Computed values

formula; symmetry; case; functional; remark; result; lab value
C15 NbCr2; Fd-3m; -; DFT-PBEsol; -; volume 13.6 Å³/atom; volume = 14.13 Å³/atom (diffraction)
Nb2RuPt; P4/mmm; -; vdW-DF2; doubtful; density of states within about 0.2 eV of the Fermi level 0.871 states/eV per atom; -
CsGeBrI2; Pmm2; -; optB88-vdW; -; hole mass (harmonic mean over directions) 0.103 m_e; -
RuB2; Pmmn; +2.4% biaxial strain in the (001) plane, other dimensions held; DFT-PBEsol; without LO-TO splitting; highest zone-center phonon 754 cm-1; -
MoReTe4; P-6m2; -; PBE+D3(BJ); -; "density of states within about 0.2 eV of the Fermi level 0.560 states/eV per atom; spin polarisation near the Fermi level 25.89 %; largest spin moment on one atom 0.513 μB"; -
Cd5ZnS5Se; P2; -1.5% uniaxial strain along [001]; HSE06@PBE; -; theoretical smallest direct gap 1.971 eV; -
PbSi3C2Ge2; Cmm2; -1% uniaxial strain along [001]; DFT-r2SCAN; -; "longest distance from Pb to its first shell of neighbours 2.680 Å; mean transverse strain 0.282 %"; -
TiTaCSi; R3m; -; PET-OMat-S (machine-learned potential); -; "elastic constant C44 21.42 GPa; Poisson's ratio (Hill average) 0.388; longitudinal speed of sound in a polycrystal 5.283 km/s; transverse speed of sound in a polycrystal 2.262 km/s; elastic Debye temperature 318.9 K"; -
SrCaTa2O6; Imm2; -; DFT-PBEsol; -; volume 12.6 Å³/atom; -
MnCoGeSi11; P21; -; DFT-PBE; -; largest spin moment on one atom 0.000 μB; -
LiH; Fm-3m; -3% biaxial strain in the (111) plane; DFT-PBEsol; without LO-TO splitting; highest zone-center phonon 689 cm-1; unstrained LiH (Fm-3m): highest zone-centre phonon = 590.4 cm⁻¹ (zone-centre TO phonon)
2H-PbI2; -; -2.25% biaxial strain in the (0001) plane, other dimensions held; GW (G0W0 from LDA); -; theoretical band gap 3.02 eV; unstrained PbI2 (P-3m1): band gap = 2.3 eV
4H-Si; -; +3% biaxial strain in the (11-20) plane, other dimensions held; rSCAN; -; theoretical band gap 0.57 eV; unstrained Si (Fd-3m): band gap = 1.11 eV (300 K)
In2GaAlP4; Fmm2; -; PET-OMat-S (machine-learned potential); -; volume 23.4 Å³/atom; -
Pb2AlNbO6; P4/mmm; -; PW91; doubtful: it includes the strain energy of another functional's geometry; formation energy -2.19 eV/atom; -
Ba2TiSnO6; P4/mmm; +1% biaxial strain in the (110) plane; DFT-PBEsol; doubtful; hole mass (harmonic mean over directions) 1.137 m_e; -